Calculated properties

Task: estimate the PBE result for rock-salt InN in Fm-3m.
Answer: bulk modulus B<sub>0</sub> 158 GPa
Experiment gives it a bulk modulus of 170 GPa (rocksalt).

Task: estimate the LDA+U result for orthorhombic hafnium germanate in Pmn2<sub>1</sub>, no. 31.
Answer: calculated min. direct gap 1.872 eV

Task: estimate the PBEsol result for PdCo2Ni in P21/m (+2% biaxial strain in the (100) plane).
Answer: density of electronic states g(E) within roughly 0.2 eV on either side of the Fermi level 1.027 states/eV per atom, spin polarisation in the vicinity of the Fermi level -69.85 %, maximum local spin moment 1.759 μ_B, strain energy E<sub>s</sub> 11.19 meV atom⁻¹ and average in-plane stress (σ<sub>xx</sub> + σ<sub>yy</sub>)/2 (tensile > 0) 7.629 GPa

Q: What does PBEsol0 give for trigonal Si<sub>3</sub>Ge<sub>2</sub>Sn in P3m1, no. 156 (ε<sub>biax</sub> = +2.4% in the (0001) plane)?
A: The calculated bandgap is 1.00 eV.

Task: estimate the LAK result for L12 Ni3Fe in Pm-3m (+3% biaxial strain in the (001) plane) (remark: doubtful).
Answer: average Fermi velocity 3.915 10⁵ m/s

Task: estimate the PBE+D3(BJ) result for hexagonal GaBNAs in P-6m2, no. 187 (at 0.5 GPa).
Answer: mean atomic volume 16.7 Å³/atom

Q: What does LDA give for trigonal ZrSnTe<sub>4</sub> in P3m1, no. 156 (in the TiSnTe<sub>4</sub> lattice)?
A: The calculated bandgap is 0.00 eV.

Q: What does LDA give for o-hafnium oxide in Pca2<sub>1</sub>, no. 29?
A: The mean atomic volume is 10.7 Å³/atom.
Experimentally, HfO2 (P21/c) has a volume of 11.53 Å³/atom (diffraction).